Simulation summary

crystal	observed	method	unit-cell parameter a [Å]	unit-cell edge length b [Å]	lattice parameter c [Å]
orthorhombic Ag8SiS6	a = 15.024, b = 7.428, c = 10.533 Å (diffraction, on the paper's own axes)	HSE06+D3	14.867	7.315	10.384